formula	symmetry	case	theory	remark	result	lab value
Mg$_{5}$Zn	P4/mmm	(110) surface, 8.9 Å thick film	DFT (r2SCAN)	-	surface energy 0.78 J m⁻²	-
Pt2B	Fddd	(010) surface, 4.3 Å film	DFT (PBEsol)	-	work function 5.67 eV	-
Mn3Sb	-	(111) film, about 9 Å thick, with Ni for the outermost Mn	PBEsol+SOC	-	magnetization M 0.97 μB/atom	-
ordered Mg$_{0.25}$Cd$_{0.25}$Hg$_{0.5}$Te	I$\bar{4}$2m	$\mathrm{Zn_{Hg}}$ defect, 1 of 8 replaced	DFT (r2SCAN)	-	ΔE$_{sub}$ -0.68 eV	-
RbLiCrO$_{4}$	P31c	$\mathrm{F_{O}}$ defect (5-fold site), F doping level: 4.17%	hybrid DFT (HSE06)	-	calculated energy gap between occupied and unoccupied states 2.566 eV; M$_{tot}$ per cell 1 μ_B; largest atomic spin magnetic moment 0.939 μ_B	-
V$_{2}$Ru	P$\bar{3}$m1	neutral $\mathrm{v_{V}}$ defect (next to 8 V), 36-site supercell	DFT (r2SCAN)	doubtful: the average over energy may be far from the value at the Fermi level itself, and can even change the other way	D(E) averaged from about 0.4 eV below to about 0.4 eV above E$_{F}$ 0.712 states/eV per atom	-
MgGa$_{5}$	C2/m	-	MACE-MPA-0 (machine-learned potential)	-	B$_{0}$ 46 GPa	-
Ba2PI	R-3m	(11-20) surface, 7.0 Å film	HSE12+SOC	-	calculated bandgap 1.46 eV	-
NbWV$_{2}$S$_{8}$	Pmm2	neutral $\mathrm{Nb_{i}}$ defect, 24-site supercell	HSE06+D3(BJ)	doubtful: a missing or small moment may come from starting with too little spin, or none	M$_{tot}$ per cell 0.027 μ_B; largest atomic spin magnetic moment 0.028 μ_B	-
YPtPdIn	P63mc	neutral Pd interstitial, 32-atom cell, from the pure elements	hybrid DFT (HSE06)	doubtful: it includes the strain energy of another functional's geometry	formation enthalpy -0.43 eV	-
SrLa$_{2}$P$_{2}$N$_{6}$	P$\bar{1}$	neutral $\mathrm{V_{P}}$ defect, relative to the pure elements, supercell of 33 atoms	PET-OMat-S+D3(BJ) (machine-learned potential)	-	formation enthalpy 4.99 eV	-
ordered MoSe$_{1.25}$Te$_{0.75}$	Pm	$\mathrm{I_{Te}}$ defect (site 2 of 3), 1 of 6 replaced	r2SCAN+D3(BJ)	-	unit-cell parameter a 5.841 Å; unit-cell edge length b 3.387 Å; c 13.55 Å; avg. dopant–NN distance (3 neighbors) 2.795 Å; per-atom volume change ΔV/V$_{0}$ -0.177 %	-
AuSn$_{4}$Sb	C2/c	(110) surface, 11.4 Å thick film	DFT (PBEsol)	-	work function 4.06 eV	-
Cs2ThBr5I	I4mm, No. 107	Sr atom occupying a Cs lattice site, 1 of 8 replaced	DFT (r2SCAN)	-	calculated largest energy gap near the Fermi level 3.865 eV; calculated energy gap between occupied and unoccupied states 0.148 eV	-
Sc7As2Te2	Imm2	neutral Te vacancy (8-fold site), 33-atom cell	DFT (r2SCAN)	-	average outward movement of the atoms coordinating the defect site -0.025 Å; maximum host-atom displacement 0.158 Å	-
wurtzite indium monophosphide	P6$_{3}$mc	-	DFT (r2SCAN)	-	unit-cell parameter a 4.168 Å; c 6.842 Å; density 4.704 g/cc; average distance from each atom to its closest neighbor 2.555 Å; mean nearest-neighbour (NN) distance of phosphorus for a coordination number of 4 2.557 Å	InP (F-43m): density = 4.8 g/cm³ (given as specific gravity); InP (P63mc): a = 4.142, c = 6.801 Å (nanostructure, X-ray diffraction)
Mo$_{8}$Ga$_{40}$Ge	R$\bar{3}$	neutral $\mathrm{V_{Ga}}$ defect (site 1 of 8), 49-site supercell	DFT (r2SCAN)	-	average outward movement of the atoms coordinating the defect site -0.088 Å; maximum host-atom displacement 0.118 Å	-
Cd$_{2}$HgSe$_{2}$Te	Imm2	-	Stillinger-Weber (force field)	-	B$_{0}$ 48 GPa	-
ordered Ga$_{0.5}$Al$_{0.5}$P$_{0.25}$Sb$_{0.25}$As$_{0.5}$	Pm	-	WC	-	formation energy from the elements -0.32 eV per atom	-
CuAlTiS4	Imma	neutral S vacancy (next to 1 Al, 1 Cu and 2 Ti), 28-atom cell	mTASK	-	D(E) averaged from about 0.4 eV below to about 0.4 eV above E$_{F}$ 0.218 states/eV per atom	-
SrAg$_{2}$Al$_{2}$	P4/nmm	(110) surface, 6.6 Å thick film	DFT (r2SCAN)	-	work function 3.51 eV	-
BaFeO6I	P312	-	TASK	not the ground state	magnetization M 0.56 μB/atom	-
Mg$_{2}$CoBr$_{6}$	P$\bar{3}$1m	2D sheet, 2L	rev-vdW-DF2	doubtful: the run may have ended in a false, metastable or unconverged electronic or spin state	work function 6.20 eV	-
GaAl$_{2}$AsSb$_{2}$	I$\bar{4}$m2	-	r2SCAN+D3(BJ)-ATM	-	volume per atom 26.6 Å^3/atom	-
La3Ag5Zn6	C2/m	neutral Ag-on-La antisite (17-fold site), 28-atom cell	DFT (PBEsol)	-	D(E) averaged from about 0.4 eV below to about 0.4 eV above E$_{F}$ 0.519 states/eV per atom	-
Y$_{2}$AlCo$_{2}$Ir	C2/m	-	MACE-MPA-0 (machine-learned potential)	-	volume per atom 16.9 Å^3/atom	-
MgNiSi	I4/mmm	$\mathrm{Al_{Si}}$ defect, 1 of 10 replaced	hybrid DFT (HSE06)	-	D(E) averaged from about 0.4 eV below to about 0.4 eV above E$_{F}$ 0.340 states/eV per atom	-
LaPtGe$_{2}$	P2$_{1}$/m	neutral $\mathrm{V_{La}}$ defect, 32-site supercell	DFT (r2SCAN)	-	average outward movement of the atoms coordinating the defect site -0.015 Å; maximum host-atom displacement 0.125 Å	-
MgSc$_{2}$Co	P4/mmm	(110) surface, 8.8 Å thick film	DFT (PBEsol)	-	calculated bandgap 0.00 eV	-
wurtzite-derived beryllium silicon nitride	-	$\mathrm{Na_{Si}}$ defect, 1 of 8 replaced	hybrid DFT (HSE06)	-	ΔE$_{sub}$ 10.06 eV	-
Co$_{4}$Pd$_{3}$	Immm	(010) surface, 8.8 Å thick film	DFT (r2SCAN)	doubtful: it includes the strain energy of another functional's geometry	surface energy 1.99 J m⁻²	-
Nb$_{3}$Al$_{2}$C	P4$_{1}$32	$\mathrm{Si_{C}}$ defect, 1 of 4 replaced	DFT (r2SCAN)	-	calculated energy gap between occupied and unoccupied states 0.000 eV	-